formula & space group & case & theory & remark & result & expt. \\
\hline
(11-20)-oriented rhombohedral LaScSe2 surface & R-3m & 4.0 Å film & r²SCAN & - & γ_surf 0.84 J/m^2 & - \\
CoGaGe & - & thin (110)-oriented layer, about 10 Å thick (on the ordered crystal's own axes), with Mn for the outermost Co & PBEsol & - & WF 4.40 eV & - \\
tetragonal Ga2S2Te & I4_1md & point defect Mn_Ga, 1 in 12 & LDA & - & net magnetic moment of the simulation cell (spin only) 4 Bohr magnetons; maximum local spin moment 4.039 Bohr magnetons & - \\
monoclinic La4IrPdTe2 & P2/m & - & PBEsol & - & electronic DOS in a window of about ±0.4 eV centered on the Fermi energy 0.609 states/eV per atom & - \\
α-Ti3C2Si & - & point defect Zn_Ti (6-fold site), 1 in 24 & HSE06 & - & electronic DOS in a window of about ±0.4 eV centered on the Fermi energy 0.230 states/eV per atom & - \\
monoclinic Mn3FeP2 & Pm & point defect Cr_Fe, 1 in 4 & r2SCAN+rVV10 & doubtful: the run may have ended in a false, metastable or unconverged electronic or spin state & electronic DOS in a window of about ±0.4 eV centered on the Fermi energy 0.626 states/eV per atom; electron spin polarization in an energy window around E_F 1.18 %; net magnetic moment of the simulation cell (spin only) 9.662 Bohr magnetons & - \\
LaB2C & R-3m & - & HSE06 & - & electronic DOS in a window of about ±0.4 eV centered on the Fermi energy 0.230 states/eV per atom & - \\
1T-chromium ditelluride & - & - & r2SCAN+rVV10 & doubtful: it includes the strain energy of another functional's geometry & formation enthalpy -0.36 eV atom⁻¹ & - \\
trigonal Cr2S3Se & P3m1 & point defect Se_Cr^0 (next to 3 S and 3 Se), 24-atom cell, from the pure elements & r2SCAN+rVV10 & doubtful: the cells may be in different spin or electronic states, so their differences needn't come from the stated change & defect formation enthalpy ΔH_f 4.59 eV & - \\
(0 0 1)-oriented tetragonal NbNi2 surface & I4/mmm & 15.6 Å film & PBEsol & - & γ_surf 2.69 J/m^2 & - \\
tetragonal ScPt2Si2 & P4/nmm & - & HSE06 & - & electronic DOS in a window of about ±0.2 eV centered on the Fermi energy 0.384 states/eV per atom & - \\
tetragonal Ca2Pt4NiGe3 & P-4m2 & point defect V_Ca^0, 30-atom cell & HSE06 & - & electronic DOS in a window of about ±0.4 eV centered on the Fermi energy 0.454 states/eV per atom & - \\
cubic K2SrNiN6O12 & Fm-3 & point defect V_K^0, 44-atom cell & r²SCAN & - & net magnetic moment of the simulation cell (spin only) 2.999 Bohr magnetons; maximum local spin moment 1.189 Bohr magnetons & - \\
orthorhombic BaUSi2O8 & Cmcm & - & DD-r2SCANH & - & calculated max. energy gap near E_F 6.516 eV; calculated ε(lowest unoccupied) − ε(highest occupied) 6.516 eV & - \\
rhombohedral ZnSb2Te & R3m & point defect Br_Te, 1 in 7 & BEEF-vdW & - & substitutional energy -0.38 eV & - \\
Sc3In2Se6 & C2/m & (010) surface, 17.3 Å film & PBEsol & - & γ_surf 0.79 J/m^2 & - \\
Ta3NbMn2 & - & thin (110)-oriented layer, about 9 Å thick ({110} on the underlying cubic axes), with Co for the outermost Mn & HSE06 & - & electronic DOS in a window of about ±0.2 eV centered on the Fermi energy 0.594 states/eV per atom & - \\
(1 0 0)-oriented monoclinic Fe7Ni3 surface & C2/m & 18.8 Å film & HSE06 & doubtful: it includes the strain energy of another functional's geometry & γ_surf 1.89 J/m^2 & - \\
BaMgO2 & P4/nmm & (100) surface, 9.8 Å film & rigid-ion Morse (force field) & - & γ_surf 1.05 J/m^2 & - \\
monoclinic Ag2HgGeS3Se & Cm & point defect In_Hg, 1 in 4 & r²SCAN & - & length of lattice vector a 8.221 Å; lattice constant b 8.006 Å; c-axis length 7.118 Å; ⟨d⟩ from the doped site to its 4 NNs 2.590 Å; ΔV_atom/V_atom 0.846 % & - \\
Ti2RuPt5 & Pbam & neutral Ti-on-Ru antisite, 32-atom cell, from the pure elements & PET-OMat-S (machine-learned potential) & - & defect formation enthalpy ΔH_f -0.56 eV & - \\
spinel zinc cobaltite & - & - & r²SCAN & doubtful & calculated max. energy gap near E_F 1.588 eV; calculated ε(lowest unoccupied) − ε(highest occupied) 1.588 eV & ZnCo2O4 (Fd-3m): band gap = 1.3 eV (film, x-ray photoemission and absorption with optical spectroscopy) \\
trigonal La2YLu3O9 & P3m1 & - & r2SCAN+D3(BJ) & - & formation enthalpy -3.76 eV atom⁻¹ & - \\
trigonal LaPt4Ni & P-31m & - & PBEsol & - & electronic DOS in a window of about ±0.4 eV centered on the Fermi energy 0.753 states/eV per atom & - \\